DFT results

An isolated sheet of CdBr2 (cadmium(II) bromide) was studied in hybrid DFT (HSE06), where its computed band gap equals 4.5 eV.
Within revPBE+D3(BJ), Si2GeO6 (C2, No. 5) (+0.75% equibiaxial strain in (001)) (remark: doubtful) is found to have a hole mass (harmonic mean over directions) of 3.230 m_e.
SnCa (Cmcm, No. 63) was studied in WC, where its volume equals 30 Å³ per atom.
Within DFT (r2SCAN), RbCsSiBrI5 (Imm2, No. 44) (+0.8% equibiaxial strain in (001)) (remark: doubtful) is found to have a hole mass (harmonic mean over directions) of 0.915 m_e.
B3As2Sb (Cm, No. 8) was studied in DFT (PBE), where its volume equals 15 Å³ per atom.
Within DFT (PBE), PbCu2PAs (P4mm, No. 99) is found to have a volume of 21 Å³ per atom.
Within optB88-vdW, SnGeSTe (R3m, No. 160) (+2.25% [1-100]/[0001] shear strain) is found to have a mean electron effective mass of 0.20 electron masses.
Within DFT-LDA, ZnMgO2 (P4/mmm, No. 123) (uniaxial [100] strain of +1%) is found to have a static dielectric constant of 15.
Sr3PCl3 (Pm-3m, No. 221) was studied in DFT (PBEsol), where its hole mass (harmonic mean over directions) equals 0.386 m_e, its shear modulus (Hill average) equals 23.57 GPa, its Young's modulus (Hill average) equals 58.41 GPa, its elastic constant C11 equals 91.27 GPa and its elastic constant C12 equals 10.31 GPa.
FeCr2S4 (iron chromium sulfide) (Fd-3m, No. 227) (uniaxial [110] strain of +2.4%) was studied in DFT (r2SCAN), where its net magnetic moment equals 0.3 μB per atom. In the lab, unstrained FeCr2S4 (spinel, Fd-3m) shows a saturation moment per atom of 0.214 μB.
NbTaN2 (P-6, No. 174) was studied in PET-MAD-S 1.6 (machine-learned potential), where its formation energy equals -1.3 eV per atom.
ZrSe2 (zirconium diselenide) (Fm-3m, No. 225) was studied in r2SCAN+D3(BJ) (remark: doubtful), where its density of states within about 0.2 eV of the Fermi level equals 0.279 states/eV per atom.
YbSi (Cmcm, No. 63) (uniaxial [100] strain of +1.6%) was studied in MACE-MPA-0 (machine-learned potential), where its volume equals 23 Å³ per atom.
Within PET-OMat-S (machine-learned potential), ZnDy (Pm-3m, No. 221) is found to have a volume of 23 Å³ per atom.
Within MACE-MPA-0 (machine-learned potential), InGa4N5 (I-4) is found to have a shear modulus (Hill average) of 86.37 GPa, a Young's modulus (Hill average) of 216.6 GPa, an elastic constant C11 of 238.9 GPa, an elastic constant C12 of 87.24 GPa, an elastic constant C13 of 114.3 GPa and an elastic constant C33 of 212.4 GPa.
Within PET-MAD-S 1.6 (machine-learned potential), NbW4HfC6 (P3m1, No. 156) is found to have an elastic constant C44 of 175.5 GPa, a Poisson's ratio (Hill average) of 0.296, a longitudinal speed of sound in a polycrystal of 5.850 km/s, a transverse speed of sound in a polycrystal of 3.149 km/s and an elastic Debye temperature of 473.0 K.
Within PBE+rVV10L, CuV2O6 (P-1) is found to have a largest spin moment on one atom of 0.556 μB. In experiments on it, the ordered moment is 0.7 μB (triclinic, for Cu, 0 K, powder neutron diffraction with NMR extrapolation).
rock-salt scandium mononitride (Fm-3m, No. 225) (+2% equibiaxial strain in (001)) was studied in DFT (PBEsol), where its energy relative to the unstrained cell equals 12.31 meV/atom and its mean in-plane stress, positive in tension equals 8.396 GPa.
TiZrSr2O6 (Pmm2, No. 25) (under an applied pressure of 6 GPa) was studied in SCAN (remark: doubtful), where its mean electron effective mass equals 1.47 electron masses.
Within DFT (PBE), A15 OsNb3 (Pm-3n, No. 223) (uniaxial [001] strain of +2%) is found to have a density of 11.23 g/cm³, a mean distance to the nearest neighbour of 2.658 Å, a shortest distance from Os to its first shell of neighbours of 2.870 Å, a longest distance from Os to its first shell of neighbours of 2.927 Å and a mean transverse strain of -0.438 %. Measurements on unstrained OsNb3 (Pm-3n) find a density of 11.59 g/cm³.
ZnMg2S3 (P3m1, No. 156) was studied in MACE-MPA-0 (machine-learned potential) (remark: without LO-TO splitting), where its highest zone-center phonon frequency equals 367 cm⁻¹.
Ti3MoAl8 (Amm2) (+1.5% uniaxial strain along [100], other dimensions held) was studied in DFT-LDA, where its density of states within about 0.4 eV of the Fermi level equals 0.584 states/eV per atom.
rutile germania (P42/mnm, No. 136) was studied in DFT (PBE) (remark: doubtful), where its static dielectric constant equals 15. Experimentally, GeO2 (P42/mnm) has a static permittivity of 14.5 (single crystal, in the basal plane, infrared reflectance).
Zr2TiHfO8 (I-42m, No. 121) (+1% equibiaxial strain in (100)) was studied in DFT (PBEsol), where its hole mass (harmonic mean over directions) equals 1.605 m_e, its energy relative to the unstrained cell equals 2.273 meV/atom and its mean in-plane stress, positive in tension equals 3.635 GPa.